Computed values

Al2O3 (Amm2, No. 38) by r2SCAN → computed band gap 4.68 eV [experiment: Al2O3 (R-3c): band gap 9.0 eV]